Computed values

formula & symmetry & system & functional & remark & volume [Å³/atom] & lab value \\
\hline
CaLaGdCu6 intermetallic & P63/mmc & - & GGA-PBEsol & - & 18.8 & - \\
iron bismuth oxide (FeBi2O6) & Pnnm & 5 GPa & r²SCAN & - & 13.6 & - \\
C2H3P & Cmc21 & 3 GPa & vdW-DF-C09 & - & 10.0 & - \\
gold indium sulfide (AuInS2) & P42/m & (001) plane strained biaxially by -0.5% & r²SCAN & doubtful: it relaxed to a cell whose proportions differ from the given one's by over 8% & 29.5 & - \\
Co & Pm-3n & - & r²SCAN & - & 10.9 & Co (Fm-3m): volume 11.13 Å³/atom (291 K, diffraction) \\
Mo2S2Se2Te2W & P3m1 & (0001) plane strained biaxially by -3% & rVV10 & - & 21.5 & - \\
Sr2AgBi intermetallic & Fm-3m & - & GGA-PBEsol & - & 31.1 & - \\
YSc2Pd3 intermetallic & P4/mmm & 10 GPa & r²SCAN & - & 17.7 & - \\